Calculated properties

zinc-blende HgSe in F-43m, +4.5% shear strain between [001] and [110]
functional: DFT-PBEsol
energy relative to the unstrained cell: 3.956 meV/atom
shear stress: 0.996 GPa

C26H8Br2F14N2O4 in P-1, pressurized to 0.5 GPa
functional: r2SCAN+D3(BJ)
volume: 10.9 Å³ per atom
experimental value: C26H8Br2F14N2O4 (P-1) at ambient pressure: volume 11.57 Å³/atom (100 K, diffraction)

ZrGeO4 in I41/a, -1.5% equibiaxial strain in (001), other strain components zero
functional: DFT-PBEsol
electron effective mass: 0.89 electron masses

Sr3SnGe5P6 in Cm
functional: DFT (r2SCAN)
volume: 22.9 Å³ per atom

TiRu6Si5 in Cmmm, ε_[010] = +0.5%, uniaxial
functional: hybrid DFT (HSE06)
calculated band gap: 0.00 eV

BaPb3O4 in P-62c
functional: hybrid DFT (HSE06)
calculated smallest direct gap: 2.917 eV

ferrocene (C10H10Fe) in P21/c, pressurized to 1 GPa
functional: rVV10
volume: 8.3 Å³ per atom

Ta4SnC2Se in P-6m2, ε_[1-100] = +1.5%, uniaxial
functional: DFT-PBEsol
remark: doubtful
energy relative to the unstrained cell: 2.293 meV/atom

Y3TiCo8 in R3m
functional: optB88-vdW
remark: doubtful: it includes the strain energy of another functional's geometry
formation energy: -0.24 eV per atom

C20H20F6O4PS12 in P-1, at 6 GPa
functional: r2SCAN+D3(BJ)
remark: without LO-TO splitting
highest zone-center phonon: 3227 cm⁻¹

Rb2LiAuH6 in I4/mmm, -1% uniaxial strain along [100]
functional: DFT (r2SCAN)
calculated smallest direct gap: 3.005 eV

NbCu7 in Fm-3m
functional: AM05
density of states within about 0.2 eV of the Fermi level: 0.700 states/eV per atom
spin polarisation near the Fermi level: 22.12 %
largest spin moment on one atom: 0.969 μB

Zr2V2B3 in C2/m
functional: PET-OMAD-S (machine-learned potential)
formation energy: -0.34 eV per atom

Ru2PtAl3 in P4/mmm, pressurized to 20 GPa
functional: hybrid DFT (HSE06)
density of states within about 0.2 eV of the Fermi level: 0.189 states/eV per atom

MgSc2Fe in P4/mmm
functional: SevenNet-0 (machine-learned potential)
remark: without LO-TO splitting
highest zone-center phonon: 194 cm⁻¹

Ca4AgGeN2 in Amm2
functional: SOGGA
remark: doubtful: it includes the strain energy of another functional's geometry
formation energy: -0.66 eV per atom